{"formula": "MnNi₅ intermetallic", "sg": "Cmmm", "xc": "the RPA on formation and cohesion (on r2SCAN's orbitals)", "cohesive energy by the RPA [eV per atom]": 4.08}
{"formula": "Ti₆Fe₅Rh intermetallic", "sg": "Cmmm", "xc": "the RPA on formation and cohesion (on r2SCAN's orbitals)", "cohesive energy by the RPA [eV per atom]": 4.84}
{"formula": "ZnIn2GeN4", "sg": "I-42m", "xc": "the RPA on formation and cohesion (on r2SCAN's orbitals)", "cohesive energy by the RPA [eV per atom]": 3.76}
{"formula": "BaSr₃SbAsO", "sg": "I4mm", "xc": "the RPA on formation and cohesion (on r2SCAN's orbitals)", "cohesive energy by the RPA [eV per atom]": 3.89}
{"formula": "Nb2GeC MAX phase", "sg": "P63/mmc", "xc": "the RPA on formation and cohesion (on r2SCAN's orbitals)", "cohesive energy by the RPA [eV per atom]": 6.84, "formation energy by the RPA [eV per atom]": -0.62}
{"formula": "wurtzite LiCl", "xc": "the RPA on formation and cohesion (on r2SCAN's orbitals)", "cohesive energy by the RPA [eV per atom]": 3.39, "formation energy by the RPA [eV per atom]": -2.09, "expt.": "LiCl (Fm-3m): cohesive energy 689.66 kJ/mol (298 K), formation enthalpy -408.6 kJ/mol, or -2.117 eV/atom (298 K)"}
{"formula": "Al₄(P₂S₆)₃", "sg": "C2", "xc": "the RPA on formation and cohesion (on r2SCAN's orbitals)", "cohesive energy by the RPA [eV per atom]": 3.59, "formation energy by the RPA [eV per atom]": -0.66}
{"formula": "NiAu₇ intermetallic", "sg": "Fm3̄m", "xc": "the RPA on formation and cohesion (on r2SCAN's orbitals)", "cohesive energy by the RPA [eV per atom]": 3.34, "formation energy by the RPA [eV per atom]": 0.063}
{"formula": "Cr5Ga", "sg": "Cmmm", "xc": "the RPA on formation and cohesion (on r2SCAN's orbitals)", "cohesive energy by the RPA [eV per atom]": 3.50, "formation energy by the RPA [eV per atom]": -0.021}
{"formula": "Pt₃In₄ intermetallic", "sg": "R3̄m", "xc": "the RPA on formation and cohesion (on r2SCAN's orbitals)", "cohesive energy by the RPA [eV per atom]": 4.30}
{"formula": "CaY6S8", "sg": "Fm-3m", "xc": "the RPA on formation and cohesion (on r2SCAN's orbitals)", "cohesive energy by the RPA [eV per atom]": 5.59, "formation energy by the RPA [eV per atom]": -2.32}
{"formula": "titanium indium carbide Ti₃InC₂", "sg": "P6₃/mmc", "xc": "the RPA on formation and cohesion (on r2SCAN's orbitals)", "cohesive energy by the RPA [eV per atom]": 5.89}
{"formula": "Ti8C3N4", "sg": "C2/m", "xc": "the RPA on formation and cohesion (on r2SCAN's orbitals)", "cohesive energy by the RPA [eV per atom]": 6.52}
{"formula": "magnesium aluminum telluride MgAl₂Te₄", "sg": "I4̄", "xc": "the RPA on formation and cohesion (on r2SCAN's orbitals)", "cohesive energy by the RPA [eV per atom]": 3.17, "formation energy by the RPA [eV per atom]": -0.78}
{"formula": "calcium cobalt germanide CaCo₂Ge₂", "sg": "I4/mmm", "xc": "the RPA on formation and cohesion (on r2SCAN's orbitals)", "cohesive energy by the RPA [eV per atom]": 3.91}
{"formula": "PbSb2O6-type SrSb₂O₆", "sg": "P3̄1m", "xc": "the RPA on formation and cohesion (on r2SCAN's orbitals)", "cohesive energy by the RPA [eV per atom]": 4.51, "formation energy by the RPA [eV per atom]": -2.10}
{"formula": "MgS2O7", "sg": "P-1", "xc": "the RPA on formation and cohesion (on r2SCAN's orbitals)", "cohesive energy by the RPA [eV per atom]": 4.17, "formation energy by the RPA [eV per atom]": -1.77}
{"formula": "cotunnite-type SrH₂", "xc": "the RPA on formation and cohesion (on r2SCAN's orbitals)", "cohesive energy by the RPA [eV per atom]": 2.71, "formation energy by the RPA [eV per atom]": -0.65, "expt.": "cohesive energy 2.69 eV per atom, formation enthalpy -180.3 kJ/mol, or -0.6229 eV/atom (298 K, standard enthalpy quoted from the National Bureau of Standards tables)"}
{"formula": "strontium iridium fluoride SrIrF₆", "sg": "R3̄", "xc": "the RPA on formation and cohesion (on r2SCAN's orbitals)", "cohesive energy by the RPA [eV per atom]": 4.11, "formation energy by the RPA [eV per atom]": -2.47}
{"formula": "Mg(NH₃)₂Cl₂", "sg": "Imma", "xc": "the RPA on formation and cohesion (on r2SCAN's orbitals)", "cohesive energy by the RPA [eV per atom]": 3.35, "formation energy by the RPA [eV per atom]": -0.88, "expt.": "Mg(NH3)2Cl2 (Cmmm): formation enthalpy -895.3 kJ/mol (single crystal)"}
{"formula": "BaSrSiS₄", "sg": "P2₁/m", "xc": "the RPA on formation and cohesion (on r2SCAN's orbitals)", "cohesive energy by the RPA [eV per atom]": 4.57, "formation energy by the RPA [eV per atom]": -1.89}
{"formula": "Y2PtSi2", "sg": "C2/m", "xc": "the RPA on formation and cohesion (on r2SCAN's orbitals)", "cohesive energy by the RPA [eV per atom]": 5.70, "formation energy by the RPA [eV per atom]": -1.091}
{"formula": "yttrium rhodium germanide Y₂Rh₁₂Ge₇", "sg": "P6̄", "xc": "the RPA on formation and cohesion (on r2SCAN's orbitals)", "cohesive energy by the RPA [eV per atom]": 5.65, "formation energy by the RPA [eV per atom]": -0.721}
{"formula": "titanium tin nitride Ti₂SnN", "sg": "P6₃/mmc", "xc": "the RPA on formation and cohesion (on r2SCAN's orbitals)", "cohesive energy by the RPA [eV per atom]": 5.42}